Calculated properties

GGA-PBEsol run on tetragonal tungsten disilicide (I4/mmm), (001) slab, thickness t = 15.6 Å finished: density of states within about 0.2 eV of the Fermi level = 0.362 states/eV per atom
LDA+U run on rhombohedral chromium(III) chloride finished: net moment = 0.75 μB per atom [lab value: saturation moment per atom 0.75 μB (rhombohedral low-temperature phase, in a saturating field, 2 K, magnetization)]
GGA-PBE run on CdI2-type rhodium ditelluride, (10-10) slab, thickness t = 6.8 Å finished: calculated band gap = 0.00 eV [lab value: bulk RhTe2 (phase not stated): band gap 0 eV (a metal, no gap)]
GGA-PBEsol run on LaIrSi-type BaPtAs, (001) slab, thickness t = 6.7 Å finished: mean distance to the nearest neighbour = 2.655 Å, distance between the film's outermost nuclei = 5.955 Å, shortest distance between two atoms = 2.391 Å
GGA-PBE run on Fe2CoPd (P4/mmm) (remark: without LO-TO splitting) finished: top optical phonon = 249 cm⁻¹
r2SCAN+D3(BJ)-ATM run on Ga5PAs4 (R3m), (11-20) surface, 8.1 Å film (remark: doubtful: it includes the strain energy of another functional's geometry) finished: surface energy = 0.83 J/m²
HSE06@PBE run on beta-potassium bismuth sulfide, (11-20) slab, thickness t = 8.3 Å finished: ionization potential = 4.86 eV
GGA-PBE run on In4SbP3 (P-43m), neutral Sb vacancy, 32-atom cell, from the pure elements (remark: doubtful: it includes the strain energy of another functional's geometry) finished: defect formation energy = 1.47 eV
vdW-DF-cx run on CdCl2-type cadmium bromide, neutral vacancy on the cadmium sublattice, 36-atom host supercell, Br-rich regime (remark: doubtful: it includes the strain energy of another functional's geometry) finished: defect formation energy = 1.10 eV
LDA run on Hf₃CN₂ (P-3m1), nitrogen-site boron, 25% B doping finished: density of states within about 0.4 eV of the Fermi level = 0.277 states/eV per atom
HSEsol run on TiO₂ (titanium dioxide), (100)-oriented slab, ~12 Å thick, outermost O replaced by Se finished: calculated smallest direct gap = 2.522 eV
r²SCAN run on Pd6ZnHg (P-6m2), neutral Zn-on-Pd antisite (site 2 of 2), 24-atom cell (remark: doubtful) finished: density of states within about 0.4 eV of the Fermi level = 0.624 states/eV per atom
LDA run on YCu, (110) film, about 7 Å thick, with Zr for the outermost Y finished: density of states within about 0.2 eV of the Fermi level = 1.480 states/eV per atom, largest spin moment on one atom = 0.000 μB
GFN1-xTB (tight binding) run on WHfMo₂S₅Se₃ (Pm) (remark: doubtful: it relaxed to a cell whose proportions differ from the given one's by over 8%) finished: volume = 19.3 Å³ per atom
rev-vdW-DF2 run on AgTaS₃ (Cmcm), (110) slab, thickness t = 6.6 Å finished: electron affinity = 5.13 eV
MACE-MPA-0 (machine-learned potential) run on LaY₃N₄ (Pm-3m) finished: energy of formation = -1.59 eV per atom
GGA-PBE run on TaAs (tantalum arsenide) (P-6m2), arsenic-site carbon, +1.5% equibiaxial strain parallel to (0001), C doping level 25% finished: lattice constant a = 3.468 Å, lattice constant c = 3.284 Å, mean distance from the doped site to its 6 nearest neighbours = 2.479 Å, change in volume per atom = -4.687 %
LAK run on YScInN₃, (010)-oriented slab, slab thickness of about 7 Å, surface indexed in the ordered cell finished: ionization potential = 4.09 eV
PW91 run on B2 CoFe (Pm-3m) finished: net moment = 2.23 μB per atom [lab value: saturation moment per atom 2.42 μB (ordered alloy)]
rev-vdW-DF2 run on L12 Fe3Ni (Pm-3m) finished: density of states within about 0.4 eV of the Fermi level = 1.470 states/eV per atom, spin polarisation near the Fermi level = 17.07 %, largest spin moment on one atom = 1.706 μB
HSE06@PBE run on phenacite-type germanium nitride finished: calculated smallest direct gap = 3.138 eV
r²SCAN run on GaAlAsSb (Pmm2) finished: calculated widest gap near the Fermi level = 0.472 eV, calculated gap between filled and empty levels = 0.472 eV
MS2 run on orthorhombic cesium lead bromide (Pnma) (remark: doubtful: it includes the strain energy of another functional's geometry) finished: energy of formation = -1.41 eV per atom
GGA-PBEsol run on TiMoN (Imma), (110) slab, thickness t = 5.9 Å finished: mean distance to the nearest neighbour = 1.962 Å, distance between the film's outermost nuclei = 4.504 Å, shortest distance between two atoms = 1.856 Å